{"compound": "wurtzite aluminium nitride", "space_group": "P6_3mc", "system": "+2% uniaxial strain along [0001]", "lab value": "AlN (F-43m): highest zone-centre phonon 646 cm⁻¹ (film, infrared spectroscopic ellipsometry)", "method": "PET-OMat-S (machine-learned potential)", "remark": "without LO-TO splitting", "highest-frequency Γ mode without LO–TO splitting [cm-1]": 689}
{"compound": "anatase-type ZrO2", "space_group": "I41/amd", "system": "+2% biaxial strain in the (001) plane", "lab value": "unstrained ZrO2 (monoclinic, P21/c): highest zone-centre phonon 753 cm⁻¹ (powder, Raman spectroscopy)", "method": "BLYP", "remark": "without LO-TO splitting", "highest-frequency Γ mode without LO–TO splitting [cm-1]": 541}
{"compound": "MoCo3GeSi3", "space_group": "R3", "method": "PET-OMat-S (machine-learned potential)", "remark": "without LO-TO splitting", "highest-frequency Γ mode without LO–TO splitting [cm-1]": 417}
{"compound": "Sn2GeSe6", "space_group": "P-31m", "system": "+1.2% biaxial strain in the (0001) plane", "method": "LDA", "remark": "without LO-TO splitting", "highest-frequency Γ mode without LO–TO splitting [cm-1]": 252}
{"compound": "Cu2GaAlO4", "space_group": "P-3m1", "system": "+1% biaxial strain in the (0001) plane", "method": "PBE", "remark": "without LO-TO splitting", "highest-frequency Γ mode without LO–TO splitting [cm-1]": 741}
{"compound": "RhCo3Pt", "space_group": "R3m", "method": "MACE-MPA-0 (machine-learned potential)", "remark": "without LO-TO splitting", "highest-frequency Γ mode without LO–TO splitting [cm-1]": 237}
{"compound": "NaPt2", "space_group": "Fd-3m", "system": "on the lattice of CaPt2", "method": "PBE", "remark": "without LO-TO splitting", "highest-frequency Γ mode without LO–TO splitting [cm-1]": 203}
{"compound": "Fe2Co3Pt3", "space_group": "P4mm", "method": "EAM (force field)", "remark": "without LO-TO splitting", "highest-frequency Γ mode without LO–TO splitting [cm-1]": 284}
{"compound": "Mg2AsBr", "space_group": "R-3m", "method": "MACE-MPA-0 (machine-learned potential)", "remark": "without LO-TO splitting", "highest-frequency Γ mode without LO–TO splitting [cm-1]": 261}
{"compound": "Li2PdBr4", "space_group": "P4/mmm", "method": "PBE", "remark": "without LO-TO splitting", "highest-frequency Γ mode without LO–TO splitting [cm-1]": 265}
{"compound": "RuCoNiSi6", "space_group": "P3m1", "method": "MACE-MPA-0 (machine-learned potential)", "remark": "without LO-TO splitting", "highest-frequency Γ mode without LO–TO splitting [cm-1]": 358}
{"compound": "WTaSi2", "space_group": "P-6m2", "method": "PBEsol", "remark": "without LO-TO splitting", "highest-frequency Γ mode without LO–TO splitting [cm-1]": 424}